Q: What does r²SCAN give for rhombohedral CaO3Pt (R-3)?
A: The V/N is 12.7 A^3/atom.
When CaO3Pt (Cmcm) is measured, the volume is 11.40 Å³/atom (diffraction).